Computed values

Within DFT-PBEsol, a neutral Si vacancy defect (site 3 of 4) in TiZrSi4 (Amm2) (periodic cell with 54 atoms) is found to have a mean outward shift of the defect site's first shell of neighbours of -0.027 Å and a largest shift of a host atom of 0.108 Å.
Within PBE+D3(BJ), Zr3S4Se2 (C2/m) is found to have a mean spacing of the layers of 5.854 Å.
Within PBEsol+D3, ZnMgSe2 (R3m) is found to have a mean electron effective mass of 0.13 m_e.
A neutral Ni vacancy defect in Ti2Ni (Fm-3m) (Ni-rich limit, 24-atom supercell) was studied in DFT-PBEsol, where its formation energy equals 1.88 eV.
Within DFT-PBE, an O atom occupying a N lattice site in Hf3CN2 (P-3m1) (on 1 of 8 sublattice sites) (remark: doubtful: it includes the strain energy of another functional's geometry) is found to have a substitution energy of -0.84 eV.
Within DFT-r2SCAN, Co on a lattice site in bcc elemental iron (Im-3m) (on 1 of 32 sublattice sites) is found to have a density of states within about 0.4 eV of the Fermi level of 0.671 states/eV per atom, a spin polarisation near the Fermi level of -37.53 %, a net spin moment of the cell of 80.84 μB and a largest spin moment on one atom of 2.720 μB.
Within vdW-DF-C09, the (110) facet of MoGeSi (I4mm) (t_film = 6.9 Å) is found to have a density of states within about 0.2 eV of the Fermi level of 0.696 states/eV per atom.
Within DFT-PBEsol, GeBi2Te4 (R-3m) is found to have a calculated band gap of 0.48 eV. Experimentally, it has a band gap of 0.2 eV (0 K).
Within DFT (LDA), a Si atom occupying a C lattice site in zirconium sulfocarbide MAX phase (on 1 of 8 sublattice sites) (remark: doubtful: it includes the strain energy of another functional's geometry) is found to have a substitution energy of 2.17 eV.
Zn8Cd2TeS5Se4 (Pm) was studied in DFT (LDA), where its density equals 5.173 g/cm³, its mean distance to the nearest neighbour equals 2.361 Å, its lattice constant a equals 6.808 Å, its lattice constant b equals 3.944 Å, its lattice constant c equals 16.32 Å and its β of the conventional cell equals 97.97 °.
Within r2SCAN+D3(BJ), In2TeSe (R3m) (remark: without LO-TO splitting) is found to have a highest zone-center phonon frequency of 214 cm-1.
Within DFT-PBEsol, Cd3Se2S (Cmc21) is found to have a mean electron effective mass of 0.07 m_e.
Within DFT-r2SCAN, a sheet of TiSnSe4 (Pmn21) (2 layers) is found to have a density of states within about 0.2 eV of the Fermi level of 0.211 states/eV per atom.
beta-tungsten silicide was studied in optB88-vdW, where its calculated band gap equals 0.00 eV. Experimentally, WSi2 (hexagonal, P6222) has a band gap of 0.4 eV (film, thermal gap from intrinsic region above 800 K, metastable phase, sheet resistivity vs temperature).
Within DFT-PBE, the (100) facet of GaLiSSe (Pmn21) (t_film = 5.8 Å) (remark: doubtful: it includes the strain energy of another functional's geometry) is found to have a surface energy of 0.33 J/m2.
Within HSE06@PBE, GaInSSe (P63mc) is found to have a calculated band gap of 1.28 eV.
Within DFT (LDA), ZrBr3Cl (P1) (remark: doubtful: it includes the strain energy of another functional's geometry) is found to have an energy of mixing from ZrCl4 and ZrBr4 in the P2/c structure of 2.196 meV/atom.
Within DFT-PBE, As substituting for C (site 4 of 4) in GeSi3C4 (P3m1) (1 in 16) is found to have a calculated widest gap near the Fermi level of 0.304 eV and a calculated gap between filled and empty levels of 0.000 eV.
Within optB88-vdW, MnThSe3 (Cmcm) (remark: not the ground state; doubtful: it includes the strain energy of another functional's geometry) is found to have a formation energy of -1.23 eV/atom.
Within PET-OMat-S (machine-learned potential), FeLiN (P63mc) is found to have a shear modulus (Hill average) of 33.80 GPa, a Young's modulus (Hill average) of 88.10 GPa, an elastic constant C11 of 199.4 GPa, an elastic constant C12 of 98.26 GPa, an elastic constant C13 of 35.25 GPa and an elastic constant C33 of 66.98 GPa.
The (100) facet of NiPtSi (I-4m2) (t_film = 7.8 Å) was studied in DFT-PBEsol, where its surface energy equals 1.77 J/m2.
Mg3Li (Fm-3m) was studied in DFT-PBEsol (remark: doubtful), where its mean distance to the nearest neighbour equals 3.023 Å and its mean distance from Li to its 8 nearest neighbours equals 3.023 Å.
titanium(IV) oxide (TiO2) (P42/nmc) was studied in DFT-PBE, where its mean electronic relative permittivity equals 7.863, its long-wavelength refractive index (mean over directions) equals 2.804 and its birefringence (extraordinary less ordinary index) equals -0.479. Measurements on TiO2 (phase not stated) find a refractive index of 2.7 (at 632 nm, 298 K) and a size of the birefringence of 0.287 (single crystal). Measurements on TiO2 (rutile, P42/mnm) find an electronic permittivity of 7 (single crystal, direction not clearly stated).
Within PET-OMat-S (machine-learned potential), NbTiSi2 (Immm) is found to have a bulk modulus of 152 GPa.
Within PBEsol+D3(BJ), the (110) facet of beta-caesium chloride (t_film = 12.2 Å) (remark: doubtful: it includes the strain energy of another functional's geometry) is found to have a surface energy of 0.35 J/m2.
A sheet of Sb2SeTe2 (R3m) (1 layer) was studied in DFT (LDA) (remark: doubtful), where its electron affinity equals 4.86 eV.
Within HSE03, the (11-20) facet of AlIn2AsSb2 (P3m1) (t_film = 9.0 Å) is found to have an electron affinity of 3.86 eV.
M'-YTaO4 (P2/c) was studied in HSE06@PBE, where its calculated smallest direct gap equals 6.379 eV. Measurements on YTaO4 (C2/c) find an optical gap of 5.0 eV (single crystal, absorption edge from Tauc plots of polarized transmittance).
The (010) surface of Ca2PbO4 (Pbam) (9.9 Å film) was studied in DFT-PBE, where its surface energy equals 0.96 J/m2.
Mo2W3 (Fmmm) was studied in DFT-PBE, where its density of states within about 0.2 eV of the Fermi level equals 0.528 states/eV per atom.
A nanosheet of ZrSeS2 (Pm) (2-layer stack) was studied in HSE06@PBE (remark: doubtful), where its electron affinity equals 4.48 eV.
A neutral Ba vacancy defect in orthorhombic barium dibromide (Br-rich limit, 24-atom supercell) was studied in PET-OMat-S (machine-learned potential), where its formation energy equals 0.41 eV.